Computed values

PET-OMat-S (machine-learned potential) gives sulphur (space group P3121, trigonal) a second-order elastic constant C44 of 0.86 GPa and a ν (Hill average) of 0.236. Experimentally, S (amorphous, glassy) has a Poisson's ratio of 0.379 (273 K).
PBEsol predicts that NbCo6Ge6 (niobium cobalt germanide) (space group P6/mmm, hexagonal) has a cell volume per atom of 13 Å3/atom.
PBE gives Bi2FeAlO6 (bismuth iron aluminum oxide) (space group P4/mmm, tetragonal) (at a pressure of 6 GPa) (remark: doubtful) a net spin moment of 0.2 Bohr magnetons per atom.
PBEsol predicts that AsGaN2 (space group P3m1) (remark: without LO-TO splitting) has a maximum zone-center phonon frequency (no LO-TO splitting) of 737 cm-1.
r²SCAN gives Ga3N4Sb (space group P-43m, cubic) a calculated Eg of 0.0 eV.
WC predicts that alpha-AlF3 (space group R-3c) (at 8 GPa) has an electron effective mass of 0.54 mₑ.
PBE predicts that FeCoPtNi (space group Pmmm) (-0.8% biaxial strain in the (001) plane) has a cell volume per atom of 12 Å3/atom.
PBEsol predicts that HfWN2 (hafnium tungsten nitride) (space group P-6m2, hexagonal) has a calculated density of 15.24 g cm⁻³, a nearest-neighbor distance averaged over all atoms of 2.175 Å, a unit-cell parameter a of 2.942 Å, a c lattice constant of 5.675 Å and an average distance from the W site to its 6 nearest neighbors of 2.134 Å.
r²SCAN predicts that calcium sulphate (space group F-43m, cubic) (under uniaxial strain of +1% in the [111] direction) (remark: without LO-TO splitting) has a maximum zone-center phonon frequency (no LO-TO splitting) of 1125 cm-1. Measurements on unstrained CaSO4 (Cmcm) find a highest zone-centre phonon of 1160 cm⁻¹ (Raman).
PBE gives CGeSSn (space group R3m, rhombohedral) (at a pressure of 8 GPa) a cell volume per atom of 18 Å3/atom.
PBE predicts that La2Mn3FeSi4 (lanthanum manganese iron silicide) (space group P-4m2, tetragonal) has a unit-cell parameter a of 4.006 Å and a c lattice constant of 10.55 Å.
PBE predicts that K2Au4CdS4 (potassium gold cadmium sulfide) (space group Ibam, orthorhombic) (+1.5% biaxial strain in (010), no Poisson relaxation) has a calculated minimum vertical band gap of 2.034 eV.
PBE predicts that La2Co3 (space group Cmce) (+2% uniaxial strain along [100]) has a longest Co bond length in the first coordination shell of 2.446 Å and a mean transverse strain ε_trans of -0.925 %.
revPBE predicts that Cd2InN (cadmium indium nitride) (space group Cmcm, orthorhombic) has a formation energy from the elements of 0.4 eV per atom.
PBEsol gives Ag3Cu2Cl5 (silver copper chloride) (space group C2/m, monoclinic) (-3% (010) biaxial strain) a cell volume per atom of 20 Å3/atom.
PBE gives TiHfCN (space group P4/mmm) (+1.6% uniaxial strain along [001]) a D(E) averaged from about 0.2 eV below to about 0.2 eV above EF of 0.319 states/eV per atom, an avg. Fermi velocity vF of 6.256 10⁵ m/s, an energy difference ΔE with respect to the unstrained lattice of 4.556 meV/atom and a longitudinal stress in uniaxial tension (+) or compression (−) of 7.948 GPa.
r2SCAN+rVV10 gives SnPt2Te6 (tin platinum telluride) (space group P-3m1, trigonal) a D(E) averaged from about 0.2 eV below to about 0.2 eV above EF of 0.441 states/eV per atom.
MACE-MPA-0 (machine-learned potential) predicts that GeTi3O8 (space group P3) has a cell volume per atom of 22 Å3/atom.
PET-OMat-S (machine-learned potential) predicts that dirubidium trisulfide (space group Cmc21, orthorhombic) has a cell volume per atom of 32 Å3/atom. Measurements on it find a volume of 30.28 Å³/atom (diffraction).
PBE predicts that InAl2BN4 (space group Pm) has a cell volume per atom of 11 Å3/atom.
PBE predicts that Mn6FeNi7 (space group P4/mmm) (-1.5% biaxial strain in the (001) plane) (remark: doubtful) has an energy difference ΔE with respect to the unstrained lattice of -0.203 meV/atom.
r²SCAN gives ScGa2In3N6 (scandium gallium indium nitride) (space group C2/m, monoclinic) (+3% axial strain along [001] at fixed cross-section) a calculated minimum vertical band gap of 1.591 eV.
PBEsol predicts that CoAg intermetallic (space group R-3m, rhombohedral) (at a pressure of 6 GPa) has a total density of states (TDOS) at EF of 1.093 states/eV per atom, an avg. Fermi velocity vF of 3.423 10⁵ m/s, a spin polarization near EF of -74.51 % and a maximum local spin moment of 1.809 μ_B.
HSE06@PBE gives zinc-blende Si0.5Ge0.5 (-0.8% (001) biaxial strain) a calculated minimum vertical band gap of 2.576 eV.
LDA gives Ta2VC3 (tantalum vanadium carbide) (space group Immm, orthorhombic) (+1.5% (100) biaxial strain) a unit-cell parameter a of 3.030 Å, a b of 4.397 Å, a c lattice constant of 9.286 Å, a calculated density of 12.05 g cm⁻³, a nearest-neighbor distance averaged over all atoms of 2.144 Å and a shortest Ta–X distance (X in the first shell) of 2.155 Å.
HSE06@PBE predicts that an isolated sheet of CaZnCl4 (calcium zinc chloride) (under an in-plane biaxial strain of +3%) has a calculated minimum vertical band gap of 5.502 eV.
HSE06@PBE predicts that Zr3SnO8 (zirconium tin oxide) (space group I-42m, tetragonal) has a calculated Eg of 5.3 eV.
PBEsol gives La4FeCuO8 (lanthanum iron copper oxide) (space group Cmmm, orthorhombic) (+0.8% (010) biaxial strain) a net spin moment of 0.2 Bohr magnetons per atom.
PBEsol predicts that FeNiB2 (space group Pmn21) (-1% biaxial strain in the (001) plane) (remark: doubtful) has a D(E) averaged from about 0.2 eV below to about 0.2 eV above EF of 0.274 states/eV per atom.
r²SCAN predicts that CaCu5-type lanthanum pentanickel (space group P6/mmm, hexagonal) has a net spin moment of 0.3 Bohr magnetons per atom.
HSE06@PBE predicts that Ba3ZrSn2O9 (barium zirconium tin oxide) (space group P4/mmm, tetragonal) (under uniaxial strain of +0.5% in the [001] direction) has a calculated minimum vertical band gap of 3.404 eV.
PET-MAD-S 1.6 (machine-learned potential) predicts that BiSbSe4 (space group P-6m2, hexagonal) has a formation energy from the elements of 0.0 eV per atom.